DFT results

[SCAN] In₂Mg₂O₅ [P6₃/mmc]: formation energy per atom = -2.27 eV atom⁻¹
[DFT-r2SCAN] HfSnK₂Se₄ [P2/m], P2/m order with 46% unlike pairs: lattice parameter a = 7.375 Å, b = 4.076 Å, c lattice constant = 7.822 Å, density = 5.094 g/cc, mean nearest-neighbour (NN) spacing = 2.876 Å
[SevenNet-0 (machine-learned potential)] NbMg₃O₄ [Cmmm]: frequency of the highest optical mode at Γ in the computed cell = 567.9 cm⁻¹
[DFT-r2SCAN] PdTa₄ [I4/m], at 10 GPa: density of electronic states g(E) within roughly 0.2 eV on either side of the Fermi level = 0.818 states/eV per atom
[PET-OMat-S (machine-learned potential)] Co₅Y₂As₂ [P4/mmm]: V/N = 15.3 Å³ per atom
[CHGNet 0.3.0 (machine-learned potential)] rock-salt SnSe, +0.75% biaxial strain in the (111) plane: V/N = 27.9 Å³ per atom; vs experimental value: unstrained SnSe (Fm-3m): volume = 27.27 Å³/atom (diffraction)
[PBEsol+DMFT] Pt₃CoY₂Si₄ [P4̄m2]: largest persistent d-electron local moment in the paramagnet = 0.546 μB, maximum instantaneous local moment of a d shell = 1.469 μB, quasiparticle mass renormalisation = 1.589
[DFT-HSE06] C₄H₇BrClNS₂ [Cc]: computed direct gap E_g,dir = 3.532 eV